Computed values

Hf₃Zr₃RhSb₂ (hafnium zirconium rhodium antimonide) (P6̄2m) / r²SCAN (remark: metallic, and in good metals electrons carry most of the heat) / bulk/shear modulus ratio: 1.78 / P-wave velocity V_P: 4.76 km/s / S-wave velocity V_S: 2.70 km/s / Debye velocity: 3.00 km/s / θ_Debye: 322 K / minimum lattice contribution to the thermal conductivity: 0.73 W/m·K
Zr₅FeSb₃ (zirconium iron antimonide) (P6₃/mcm) / r²SCAN (remark: metallic, and in good metals electrons carry most of the heat) / bulk/shear modulus ratio: 1.74 / P-wave velocity V_P: 5.21 km/s / S-wave velocity V_S: 2.97 km/s / Debye velocity: 3.30 km/s / θ_Debye: 357 K / minimum lattice contribution to the thermal conductivity: 0.82 W/m·K
Ni₃Zn₂Ge (nickel zinc germanide) (P3̄m1) / r²SCAN (remark: metallic, and in good metals electrons carry most of the heat) / bulk/shear modulus ratio: 4.01 / P-wave velocity V_P: 5.08 km/s / S-wave velocity V_S: 2.20 km/s / Debye velocity: 2.48 km/s / θ_Debye: 325 K / minimum lattice contribution to the thermal conductivity: 1.0 W/m·K
Pd4AgTe (P21/m) / r²SCAN (remark: metallic, and in good metals electrons carry most of the heat) / bulk/shear modulus ratio: 3.49 / P-wave velocity V_P: 3.71 km/s / S-wave velocity V_S: 1.69 km/s / Debye velocity: 1.90 km/s / θ_Debye: 220 K / minimum lattice contribution to the thermal conductivity: 0.59 W/m·K
Ca₅Sb₂ (calcium antimonide) (C2/c) / r2SCAN+rVV10 (remark: metallic, and in good metals electrons carry most of the heat) / bulk/shear modulus ratio: 1.89 / P-wave velocity V_P: 4.05 km/s / S-wave velocity V_S: 2.26 km/s / Debye velocity: 2.51 km/s / θ_Debye: 232 K / minimum lattice contribution to the thermal conductivity: 0.46 W/m·K
La-Ni-Pd-Ga compound La₂NiPd₃Ga₂ (P3m1) / r²SCAN (remark: metallic, and in good metals electrons carry most of the heat) / bulk/shear modulus ratio: 2.87 / P-wave velocity V_P: 4.01 km/s / S-wave velocity V_S: 1.96 km/s / Debye velocity: 2.20 km/s / θ_Debye: 241 K / minimum lattice contribution to the thermal conductivity: 0.60 W/m·K
troilite (ferrous sulfide) / r²SCAN / bulk/shear modulus ratio: 2.88 / P-wave velocity V_P: 5.06 km/s / S-wave velocity V_S: 2.47 km/s / Debye velocity: 2.77 km/s / θ_Debye: 334 K / minimum lattice contribution to the thermal conductivity: 0.91 W/m·K [experimental value: FeS (tetragonal anti-PbO type, P4/nmm): Debye temperature = 257 K (single crystal, calorimetric, relaxation calorimetry)]
Mg-Rh-Ga compound Mg₃RhGa₂ (Immm) / r²SCAN (remark: metallic, and in good metals electrons carry most of the heat) / bulk/shear modulus ratio: 2.63 / P-wave velocity V_P: 4.76 km/s / S-wave velocity V_S: 2.39 km/s / Debye velocity: 2.68 km/s / θ_Debye: 305 K / minimum lattice contribution to the thermal conductivity: 0.78 W/m·K
Sc-Pt-Ag compound Sc₄Pt₃Ag (R3̄m) / r²SCAN (remark: metallic, and in good metals electrons carry most of the heat) / bulk/shear modulus ratio: 3.68 / P-wave velocity V_P: 4.27 km/s / S-wave velocity V_S: 1.90 km/s / Debye velocity: 2.15 km/s / θ_Debye: 243 K / minimum lattice contribution to the thermal conductivity: 0.65 W/m·K
Ti-Ir-Ga compound Ti₂IrGa₃ (P6₃/mmc) / r²SCAN (remark: metallic, and in good metals electrons carry most of the heat) / bulk/shear modulus ratio: 2.21 / P-wave velocity V_P: 5.06 km/s / S-wave velocity V_S: 2.69 km/s / Debye velocity: 3.01 km/s / θ_Debye: 359 K / minimum lattice contribution to the thermal conductivity: 0.94 W/m·K
Mg-Ni compound Mg₃Ni (P4₂/mnm) / r²SCAN (remark: metallic, and in good metals electrons carry most of the heat) / bulk/shear modulus ratio: 2.41 / P-wave velocity V_P: 5.55 km/s / S-wave velocity V_S: 2.87 km/s / Debye velocity: 3.21 km/s / θ_Debye: 355 K / minimum lattice contribution to the thermal conductivity: 0.86 W/m·K
MgIn₂SnO₆ (magnesium indium tin oxide) (R3) / r²SCAN / bulk/shear modulus ratio: 2.13 / P-wave velocity V_P: 6.39 km/s / S-wave velocity V_S: 3.43 km/s / Debye velocity: 3.83 km/s / θ_Debye: 499 K / minimum lattice contribution to the thermal conductivity: 1.4 W/m·K
Ba2AgZn6Al (C2/m) / r²SCAN (remark: metallic, and in good metals electrons carry most of the heat) / bulk/shear modulus ratio: 2.68 / P-wave velocity V_P: 3.55 km/s / S-wave velocity V_S: 1.77 km/s / Debye velocity: 1.99 km/s / θ_Debye: 208 K / minimum lattice contribution to the thermal conductivity: 0.49 W/m·K
Bi₃CoO₇ (bismuth cobalt oxide) (Ama2) / r2SCAN+U / bulk/shear modulus ratio: 2.18 / P-wave velocity V_P: 4.68 km/s / S-wave velocity V_S: 2.50 km/s / Debye velocity: 2.79 km/s / θ_Debye: 352 K / minimum lattice contribution to the thermal conductivity: 0.96 W/m·K
ScZr2Pt9 (P4/mmm) / r²SCAN (remark: metallic, and in good metals electrons carry most of the heat) / bulk/shear modulus ratio: 2.21 / P-wave velocity V_P: 4.69 km/s / S-wave velocity V_S: 2.49 km/s / Debye velocity: 2.78 km/s / θ_Debye: 328 K / minimum lattice contribution to the thermal conductivity: 0.84 W/m·K
YRu2Ga2C (P4/mmm) / r²SCAN (remark: metallic, and in good metals electrons carry most of the heat) / bulk/shear modulus ratio: 1.81 / P-wave velocity V_P: 6.13 km/s / S-wave velocity V_S: 3.46 km/s / Debye velocity: 3.85 km/s / θ_Debye: 462 K / minimum lattice contribution to the thermal conductivity: 1.2 W/m·K
Cs2Se5 (P212121) / r2SCAN+rVV10 / bulk/shear modulus ratio: 2.16 / P-wave velocity V_P: 2.24 km/s / S-wave velocity V_S: 1.20 km/s / Debye velocity: 1.34 km/s / θ_Debye: 122 K / minimum lattice contribution to the thermal conductivity: 0.24 W/m·K
C₄H₆CuN₆Na₂O₄ (P2/c) / r2SCAN+rVV10 / bulk/shear modulus ratio: 1.77 / P-wave velocity V_P: 4.47 km/s / S-wave velocity V_S: 2.54 km/s / Debye velocity: 2.82 km/s / θ_Debye: 382 K / minimum lattice contribution to the thermal conductivity: 1.1 W/m·K
Hf2CuZn6 (P-3m1) / r²SCAN (remark: metallic, and in good metals electrons carry most of the heat) / bulk/shear modulus ratio: 3.79 / P-wave velocity V_P: 4.02 km/s / S-wave velocity V_S: 1.78 km/s / Debye velocity: 2.01 km/s / θ_Debye: 240 K / minimum lattice contribution to the thermal conductivity: 0.68 W/m·K
Hf-Ru-Ir-Al compound HfRuIrAl (F4̄3m) / r²SCAN / bulk/shear modulus ratio: 1.76 / P-wave velocity V_P: 5.46 km/s / S-wave velocity V_S: 3.11 km/s / Debye velocity: 3.45 km/s / θ_Debye: 415 K / minimum lattice contribution to the thermal conductivity: 1.1 W/m·K
KNi₂S₂ (potassium nickel sulfide) (I4/mmm) / r²SCAN (remark: metallic, and in good metals electrons carry most of the heat) / bulk/shear modulus ratio: 1.64 / P-wave velocity V_P: 4.67 km/s / S-wave velocity V_S: 2.71 km/s / Debye velocity: 3.01 km/s / θ_Debye: 341 K / minimum lattice contribution to the thermal conductivity: 0.82 W/m·K
Sr₂NiFeO₆ (strontium nickel iron oxide) (Fm3̄m) / r2SCAN+U (remark: metallic, and in good metals electrons carry most of the heat) / bulk/shear modulus ratio: 1.62 / P-wave velocity V_P: 6.83 km/s / S-wave velocity V_S: 3.97 km/s / Debye velocity: 4.41 km/s / θ_Debye: 586 K / minimum lattice contribution to the thermal conductivity: 1.6 W/m·K
Sr₂Ni₄AlGe₃ (strontium nickel aluminum germanide) (P4̄m2) / r²SCAN (remark: metallic, and in good metals electrons carry most of the heat) / bulk/shear modulus ratio: 2.23 / P-wave velocity V_P: 4.85 km/s / S-wave velocity V_S: 2.57 km/s / Debye velocity: 2.87 km/s / θ_Debye: 331 K / minimum lattice contribution to the thermal conductivity: 0.83 W/m·K
As₃GeSc₈Te₄ (R3̄m) / r²SCAN (remark: metallic, and in good metals electrons carry most of the heat) / bulk/shear modulus ratio: 1.51 / P-wave velocity V_P: 5.25 km/s / S-wave velocity V_S: 3.12 km/s / Debye velocity: 3.45 km/s / θ_Debye: 361 K / minimum lattice contribution to the thermal conductivity: 0.79 W/m·K
Sr₂Cu₄SnAs₃ (strontium copper tin arsenide) (P4̄m2) / r²SCAN (remark: metallic, and in good metals electrons carry most of the heat) / bulk/shear modulus ratio: 2.12 / P-wave velocity V_P: 4.39 km/s / S-wave velocity V_S: 2.36 km/s / Debye velocity: 2.64 km/s / θ_Debye: 292 K / minimum lattice contribution to the thermal conductivity: 0.70 W/m·K
Ho₂ZnS₄ (holmium zinc sulfide) (Pnma) / r²SCAN / bulk/shear modulus ratio: 2.34 / P-wave velocity V_P: 4.67 km/s / S-wave velocity V_S: 2.43 km/s / Debye velocity: 2.72 km/s / θ_Debye: 283 K / minimum lattice contribution to the thermal conductivity: 0.64 W/m·K
Ni₃(BO₃)₂ (nickel orthoborate) (Pnnm) / r2SCAN+U / bulk/shear modulus ratio: 2.03 / P-wave velocity V_P: 7.57 km/s / S-wave velocity V_S: 4.13 km/s / Debye velocity: 4.60 km/s / θ_Debye: 656 K / minimum lattice contribution to the thermal conductivity: 2.0 W/m·K
Ca2Pt2InSn3 (Cm) / r²SCAN (remark: metallic, and in good metals electrons carry most of the heat) / bulk/shear modulus ratio: 2.05 / P-wave velocity V_P: 3.75 km/s / S-wave velocity V_S: 2.04 km/s / Debye velocity: 2.28 km/s / θ_Debye: 239 K / minimum lattice contribution to the thermal conductivity: 0.54 W/m·K
BiGeO₆Sb (P3̄1c) / r²SCAN / bulk/shear modulus ratio: 2.12 / P-wave velocity V_P: 5.98 km/s / S-wave velocity V_S: 3.22 km/s / Debye velocity: 3.59 km/s / θ_Debye: 458 K / minimum lattice contribution to the thermal conductivity: 1.3 W/m·K
KIrCl₆ (potassium iridium chloride) (F4̄3m) / r2SCAN+rVV10 / bulk/shear modulus ratio: 3.07 / P-wave velocity V_P: 2.68 km/s / S-wave velocity V_S: 1.28 km/s / Debye velocity: 1.44 km/s / θ_Debye: 143 K / minimum lattice contribution to the thermal conductivity: 0.32 W/m·K
MgNiO₇P₂ (P2₁/c) / r2SCAN+U / bulk/shear modulus ratio: 1.92 / P-wave velocity V_P: 7.74 km/s / S-wave velocity V_S: 4.29 km/s / Debye velocity: 4.78 km/s / θ_Debye: 643 K / minimum lattice contribution to the thermal conductivity: 1.9 W/m·K
CsWCl₆ (cesium hexachlorotungstate(V)) (C2/c) / r2SCAN+U+rVV10 / bulk/shear modulus ratio: 1.80 / P-wave velocity V_P: 2.55 km/s / S-wave velocity V_S: 1.44 km/s / Debye velocity: 1.60 km/s / θ_Debye: 157 K / minimum lattice contribution to the thermal conductivity: 0.33 W/m·K